{"formula": "tetragonal MgSc2O4", "sg": "I4/mmm", "xc": "LAK", "conduction-band effective mass [mₑ]": 0.84}
{"formula": "alpha-W2C", "sg": "P-3m1", "case": "-1.6% biaxial strain in the (0001) plane", "xc": "PBEsol", "εzz (z normal to the (0001) plane) [%]": 1.564}
{"formula": "CoNi3Ge2Si2", "sg": "Pm", "case": "+0.5% biaxial strain in the (001) plane", "xc": "r²SCAN", "density of states within about 0.2 eV of the Fermi energy [states/eV per atom]": 0.264}
{"formula": "TaW5", "sg": "Cmmm", "xc": "SevenNet-l3i5 (machine-learned potential)", "isotropic shear modulus μ (Hill approximation) [GPa]": 84.39, "modulus of elasticity (Hill average) [GPa]": 231.8}
{"formula": "triclinic YLuAl6O12", "sg": "P1", "xc": "RPBE", "calculated band gap [eV]": 4.03}
{"formula": "Al3As2Sb", "sg": "I-4m2", "xc": "PBE+D3(BJ)", "orientationally averaged effective hole mass (harmonic average) [mₑ]": 0.215, "isotropic shear modulus μ (Hill approximation) [GPa]": 35.74, "modulus of elasticity (Hill average) [GPa]": 90.82, "C11 [GPa]": 121.5, "C12 [GPa]": 27.26}
{"formula": "In6P2As3Sb", "sg": "Cm", "xc": "PBEsol", "ΔEf [eV atom⁻¹]": -0.16}
{"formula": "Ag2Cd", "sg": "Immm", "case": "-2.4% biaxial strain in the (001) plane", "xc": "PBE", "a [angstrom]": 2.975, "lattice constant b [angstrom]": 4.042, "c lattice constant [angstrom]": 9.257, "mass density [g/cm3]": 9.791, "⟨dNN⟩ [angstrom]": 2.937, "minimum distance from Cd to its nearest neighbors [angstrom]": 2.954}
{"formula": "InGa2PSb2", "sg": "I-4m2", "xc": "PBE", "atomic volume [A^3/atom]": 28.7}
{"formula": "NaCl-type ScAs", "case": "+2% biaxial strain in the (001) plane", "xc": "r²SCAN", "remark": "without LO-TO splitting", "top zone-centre optical mode [cm-1]": 244}
{"formula": "tetragonal KBiO2", "sg": "P4mm", "xc": "LDA", "atomic volume [A^3/atom]": 16.4, "lab value": "KBiO2 (C2/c): volume 18.92 Å³/atom (diffraction)"}
{"formula": "monoclinic ordered Ta0.5Nb0.5As0.375P0.625", "sg": "Pm", "xc": "PBE", "ΔEf [eV atom⁻¹]": -0.86}